Cr₄BiSe₈ in R3̄m, neutral missing Cr atom (v_Cr) (site 1 of 2), 26 atoms/cell by HSE06 => total magnetic moment per cell 16.9 μ_B, largest local magnetic moment (spin contribution) 3.137 μ_B
Ti5TaRu6 in Immm, neutral Ta-on-Ru antisite (next to 2 Ta and 6 Ti), 24-atom cell by r2SCAN (remark: doubtful: the average over energy may be far from the value at the Fermi level itself, and can even change the other way) => density of states within about 0.4 eV of the Fermi energy 0.339 states/eV per atom
Sc₂BiSe(101̄0) surface in R3̄m, film thickness 3.4 Å by r²SCAN+D3(BJ) (remark: doubtful: it includes the strain energy of another functional's geometry) => γ_surf 1.14 J m⁻²
Cu₇Zn₂(101̄0) surface in P6̄2m, film thickness 18.0 Å by LDA => calculated bandgap energy 0.00 eV
ordered GeS₀.₂₅Se₀.₇₅ in P2₁/m, neutral missing Se atom (v_Se) (site 1 of 3), 32-atom cell, μ_i = μ_i(pure element) by LDA (remark: doubtful: it relaxed to a cell whose proportions differ from the given one's by over 8%) => ΔE_f 2.30 eV
LuScO3 in Pnma, (100) surface, 11.3 Å film by HSE12 => calculated bandgap energy 5.06 eV
NaCd4P3 in R-3m, (11-20) surface, 10.8 Å film by sX-LDA => calculated smallest direct gap 0.383 eV
BeAg₂SnS₄ in I4̄2m by mBEEF (remark: doubtful: it includes the strain energy of another functional's geometry) => E_form -0.48 eV/atom
Sc₄Rh₃Cu in P4/mmm by HSE06 => density of states within about 0.2 eV of the Fermi energy 0.365 states/eV per atom
Cs₃AgF₄(100) surface in Immm, film thickness 8.1 Å by HSE06 => calculated smallest direct gap 3.522 eV
CoPtSe₄ in P2/m, nanosheet, layer count 1 by rVV10 => WF 5.60 eV
Sc₅Co₂In₄ in Pbam by r2SCAN => density of states within about 0.4 eV of the Fermi energy 0.594 states/eV per atom
Cs2Se2O5 in P1, neutral Cs vacancy (7-fold site), 27-atom cell by HSE06 => calculated maximum bandgap in the neighbourhood of the Fermi energy 4.273 eV, calculated HOMO-LUMO energy gap ΔE_HL 0.176 eV, total magnetic moment per cell 1 μ_B, largest local magnetic moment (spin contribution) 0.202 μ_B
SrS₃ in Aea2 by HSE06 => calculated bandgap energy 2.14 eV
PtTe in P42/mmc, (101) surface, 6.8 Å film by HISS => WF 5.39 eV
LaYMg₄Cd₂ in P4/mmm by vdW-DF2 => density of states within about 0.4 eV of the Fermi energy 0.482 states/eV per atom, G_VRH 22.37 GPa, E_Hill 56.34 GPa, C11 72.55 GPa, C12 12.50 GPa, C13 29.77 GPa
ZrTi₃Nb₃ in P2₁/m by r2SCAN => length of lattice vector a 7.262 angstrom, b 4.775 angstrom, c-axis lattice parameter 8.109 angstrom, theoretical density 6.634 g/cm³, mean nearest-neighbour (NN) spacing 2.716 angstrom, conventional unit cell angle β 113.9 degrees
Y₈IrZn₂ in C2/m by r2SCAN => length of lattice vector a 17.67 angstrom, b 5.113 angstrom, c-axis lattice parameter 6.719 angstrom, theoretical density 5.857 g/cm³, mean nearest-neighbour (NN) spacing 2.879 angstrom, conventional unit cell angle β 105.0 degrees
RhZnSb(110) surface in F4̄3m, film thickness 12.8 Å by r2SCAN => γ_surf 1.00 J m⁻²
Na₄FeO₃ in Cc by HSE06 => calculated maximum bandgap in the neighbourhood of the Fermi energy 1.811 eV, calculated HOMO-LUMO energy gap ΔE_HL 1.811 eV, largest local magnetic moment (spin contribution) 3.568 μ_B
Ru₂BiO₆ in P3̄1m by optPBE-vdW => density of states within about 0.4 eV of the Fermi energy 0.786 states/eV per atom
LaIrIn2 in Cmcm, (001) surface, 8.1 Å film by r2SCAN => WF 3.82 eV
TaCoNiSi3 in R3m by MACE-MPA-0 (machine-learned potential) => B_0 177 GPa
ZrReS₄ in C2/m, nanosheet, layer count 1 by r2SCAN (remark: doubtful: it includes the strain energy of another functional's geometry) => E_form -1.04 eV/atom
Co₂P₂O₇ in P2₁/c by HSE06 (remark: not the ground state) => length of lattice vector a 4.503 angstrom, b 9.861 angstrom, c-axis lattice parameter 5.437 angstrom, theoretical density 4.051 g/cm³, mean nearest-neighbour (NN) spacing 1.614 angstrom, conventional unit cell angle β 97.73 degrees; vs observed: a = 4.488, b = 9.923, c = 5.339 Å (X-ray diffraction, on the paper's own axes)
BeZnS₂ in Cm by DD-RSH-CAM => calculated bandgap energy 4.39 eV
Sr2FeMoO6 in I4/m by HSE06 => net magnetization 0.40 μB/atom; vs observed: saturation moment per atom 0.31 μB (double perovskite, bulk, reduced by Fe/Mo anti-site disorder)
ordered Hf₀.₅Ti₀.₅N(010) surface in Pmmn, film thickness 4.4 Å by r2SCAN => WF 2.70 eV
AgVF₆(100) surface in C2/m, film thickness 3.9 Å by HSE06 => E_vac − E_CBM 6.29 eV
Ti₄AlC₃ in P6₃/mmc, Ni-for-Al substitution (Ni_Al), with 25% nickel by MVS => density of states within about 0.4 eV of the Fermi energy 0.289 states/eV per atom
Sr₃PdSn₃Bi₂ in P31m, neutral Sn-on-Bi antisite (Sn_Bi), 27-atom cell, μ_i = μ_i(pure element) by LDA (remark: doubtful: it includes the strain energy of another functional's geometry) => ΔE_f 0.28 eV
CsNpCuS₃ in Cmcm by HISS => largest local magnetic moment (spin contribution) 2.898 μ_B